DFT results

PET-OMAD-S (machine-learned potential) run on TiAlNb5Ru7 (space group Amm2, orthorhombic), +2% strain applied along the [010] axis finished: atomic volume = 15.1 Å3/atom
DFT (PBEsol) run on HfZr2TiSi4 (space group Pmm2, orthorhombic), 6 GPa finished: atomic volume = 16.0 Å3/atom
DFT (PBE) run on CoWP (space group Pnma, orthorhombic), 6 GPa finished: atomic volume = 12.0 Å3/atom
DFT (r2SCAN) run on MnP-type platinum silicide finished: atomic volume = 15.1 Å3/atom; vs lab value: volume 14.95 Å³/atom (diffraction)
DFT (PBEsol) run on Au3Pb (space group Fm-3m, cubic) finished: atomic volume = 19.6 Å3/atom
PET-OMat-S (machine-learned potential) run on Cd4S3Se (space group P3m1, trigonal), 8 GPa finished: atomic volume = 24.0 Å3/atom
PET-OMat-S (machine-learned potential) run on CdZn2O3 (space group Cm, monoclinic), +1.5% strain applied along the [100] axis finished: atomic volume = 13.8 Å3/atom
DFT (PBEsol) run on FeSi-type RuSi (space group P213) finished: atomic volume = 12.9 Å3/atom
SevenNet-0 (machine-learned potential) run on TiSnSi2O8 (space group Imm2) finished: atomic volume = 9.8 Å3/atom
PBE+D3 run on wurtzite InN (space group P63mc), +2% biaxial strain in the (0001) plane finished: atomic volume = 16.6 Å3/atom; vs lab value: unstrained InN (P63mc): volume 15.39 Å³/atom (diffraction)
DFT (PBE) run on Y2InN3 (space group P-3m1), +2% uniaxial strain along [0001] finished: atomic volume = 14.3 Å3/atom
r2SCAN+D3(BJ) run on W2SeTe3 (space group Pm, monoclinic), +1.5% strain applied along the [010] axis finished: atomic volume = 25.0 Å3/atom
optB86b-vdW run on B2 nickel monosilicide (space group Pm-3m, cubic) finished: atomic volume = 11.3 Å3/atom; vs lab value: NiSi (Pnma): volume 12.15 Å³/atom (diffraction)
GFN1-xTB (tight binding) run on CSi3 (space group P3m1) finished: atomic volume = 16.3 Å3/atom
DFT (PBE) run on AgInO (space group P4/mmm), at 2.5 GPa finished: atomic volume = 17.3 Å3/atom
GFN1-xTB (tight binding) run on W3MoS2Se6 (space group P3m1, trigonal), +2.4% strain applied along the [11-20] axis finished: atomic volume = 18.8 Å3/atom
DFT (PBEsol) run on double perovskite cesium sodium yttrium chloride, 1 GPa finished: atomic volume = 29.0 Å3/atom; vs lab value: Cs2NaYCl6 (Fm-3m) at ambient pressure: volume 30.97 Å³/atom (diffraction)
DFT (PBEsol) run on SiGe (space group Imm2, orthorhombic), biaxially strained by -1.5% in the (001) plane finished: atomic volume = 22.1 Å3/atom
SevenNet-l3i5 (machine-learned potential) run on In6PtGe2O9 (space group Fm-3m, cubic), biaxially strained by +0.5% in the (001) plane finished: atomic volume = 15.0 Å3/atom; vs lab value: unstrained In6PtGe2O9 (Fm-3m): volume 14.14 Å³/atom (293 K, diffraction)
DFT (r2SCAN) run on WRe (space group Cmmm, orthorhombic), biaxially strained by -1% in the (100) plane finished: atomic volume = 15.2 Å3/atom
DFT (PBEsol) run on Ga2Al3P2As3 (space group Cm, monoclinic) finished: atomic volume = 21.8 Å3/atom
DFT (PBEsol) run on V2InC (space group P63/mmc, hexagonal) finished: atomic volume = 13.0 Å3/atom
MACE-MPA-0 (machine-learned potential) run on InAlSb2 (space group Cm) finished: atomic volume = 32.8 Å3/atom
DFT (r2SCAN) run on K2ZrMoS6 (space group P4/mmm), at 6 GPa finished: atomic volume = 21.9 Å3/atom